Simulation summary

Calculations on BeCd2SeTe2 [Imm2] with PET-OMAD-S (machine-learned potential) yield a bulk modulus of 49 GPa.

With DFT (r2SCAN), we obtain for PoGa2S4 [I4/m] a volume of 24.9 Å³ per atom.

Calculations on B8 AlAs (+2% uniaxial strain along [0001], other dimensions held) with AM05 (remark: without LO-TO splitting) yield a top optical phonon of 360 cm⁻¹. Experiment gives unstrained AlAs (zinc blende, F-43m) a highest zone-centre phonon of 363 cm⁻¹ (Raman).

Calculations on YAu4Ag2 [I4/mmm] with SG4 yield a calculated band gap of 0.00 eV.

Calculations on Sc4La [I4/mmm] (-1.2% uniaxial strain along [001]) with DFT (LDA) yield a density of states within about 0.2 eV of the Fermi level of 1.868 states/eV per atom.

With DFT (r2SCAN), we obtain for Ca4As2BrI [R-3m] (on the lattice of Sr4As2BrI) a calculated smallest direct gap of 2.177 eV.

With MACE-MPA-0 (machine-learned potential), we obtain for CuK4RbO2S [P4/mmm] a volume of 27.9 Å³ per atom.

Calculations on WPbF6 [Fm-3m] with DFT (r2SCAN) yield a density of 4.857 g/cm³, a mean distance to the nearest neighbour of 2.024 Å, a lattice constant a of 8.839 Å and a mean distance from the Pb site to its 6 nearest neighbours of 2.457 Å.

Calculations on AgCs5Cl4 [I4/mmm] with DFT (r2SCAN) yield a lowest optical phonon at the zone centre (negative if imaginary) of 14.95 cm⁻¹, a mean electronic relative permittivity of 2.874 and a long-wavelength refractive index (mean over directions) of 1.695.

Calculations on InKCs2Br4 [P2/m] (at 3 GPa) with DFT (PBEsol) yield a mean electronic relative permittivity of 3.609 and a long-wavelength refractive index (mean over directions) of 1.900.

Calculations on cyclohexasulfur (S) (at 1 GPa) with HSE06+D3 yield a calculated smallest direct gap of 3.305 eV.

With hybrid DFT (HSE06), we obtain for BiPb6Ca3Sb2 [C2/m] a volume of 29.7 Å³ per atom.

Calculations on HfSe [P63/mmc] (on the lattice of TiSe) with DFT (r2SCAN) yield a lowest optical phonon at the zone centre (negative if imaginary) of 150.0 cm⁻¹.

Calculations on Al2PtRu [Pmmm] with MACE-MPA-0 (machine-learned potential) yield a bulk modulus of 219 GPa.

With DFT (r2SCAN), we obtain for Cd3MgSe3Te [P3m1] an energy of formation of -0.87 eV per atom.

With hybrid DFT (HSE06), we obtain for AgIr2In3 [P4/mmm] a calculated band gap of 0.00 eV.

With r2SCAN-L, we obtain for SnZrBr8 [P2] (remark: doubtful) a mean electron mass of 3.60 electron masses.

With DFT (r2SCAN), we obtain for AlGaB2P4 [Amm2] a lowest optical phonon at the zone centre (negative if imaginary) of 113.8 cm⁻¹, a mean lattice thermal conductivity at 300 K of 64.67 W/(m K) and a mean lattice thermal conductivity at 300 K with a single isotope of each element of 68.41 W/(m K).

Calculations on SrPbBa2O4 [Cmmm] with LDA (VWN) (remark: doubtful: it includes the strain energy of another functional's geometry) yield an energy of mixing from Ba3SrO4 and Pb3SrO4 in the Cmmm structure of -6.489 meV/atom.

Calculations on Hf3Ag [P4/mmm] with PET-OMat-S (machine-learned potential) (remark: without LO-TO splitting) yield a top optical phonon of 152 cm⁻¹.

Calculations on MgAg2GeS4 [I-4] with DFT (PBEsol) (remark: without LO-TO splitting) yield a top optical phonon of 367 cm⁻¹.

With r2SCAN+D3(BJ), we obtain for GaInCu2O4 [P-6m2] a calculated band gap of 0.81 eV.

With hybrid DFT (HSE06), we obtain for CaAuO2 [C2/m] a calculated smallest direct gap of 2.477 eV.

Calculations on RbAg2F3 [Immm] with DFT (PBEsol) (remark: without LO-TO splitting) yield a top optical phonon of 299 cm⁻¹.